{"formula": "Ba2B6O11", "sg": "Fdd2", "xc": "r²SCAN", "magnetic moment per atom [μB per atom]": 0.00}
{"formula": "KTiO₂F perovskite", "sg": "No. 123", "xc": "r²SCAN+rVV10", "magnetic moment per atom [μB per atom]": 0.00}
{"formula": "TiVNi₂Ga₂", "sg": "No. 194", "xc": "GGA-PBE", "magnetic moment per atom [μB per atom]": 0.00}
{"formula": "cubic K3Bi", "sg": "Fm-3m", "xc": "r²SCAN", "magnetic moment per atom [μB per atom]": 0.00}
{"formula": "GdBO₃", "sg": "No. 57", "xc": "GGA-PBE", "magnetic moment per atom [μB per atom]": 0.00, "expt.": "GdBO3 (C2/c): saturation moment per atom 1.32 μB (powder, 2 K, magnetisation saturated in 9 T)"}
{"formula": "Ni₃Mn₄ThO₁₂", "sg": "No. 204", "xc": "r²SCAN+U", "magnetic moment per atom [μB per atom]": 0.40}
{"formula": "Zr₆OsAs₂", "sg": "No. 189", "xc": "r²SCAN", "magnetic moment per atom [μB per atom]": 0.00}
{"formula": "chalcopyrite ZnSiP₂", "xc": "r²SCAN+rVV10", "magnetic moment per atom [μB per atom]": 0.00}
{"formula": "rhombohedral CuScO₂", "xc": "r²SCANh", "magnetic moment per atom [μB per atom]": 0.00}
{"formula": "Sr(ClO4)2", "sg": "C2/c", "xc": "r²SCAN+rVV10", "magnetic moment per atom [μB per atom]": 0.00}
{"formula": "Li2VF4", "sg": "Imma", "xc": "r²SCAN+U", "magnetic moment per atom [μB per atom]": 0.00}
{"formula": "Mn₂PoTe", "sg": "No. 187", "xc": "r²SCAN+rVV10", "magnetic moment per atom [μB per atom]": 0.00}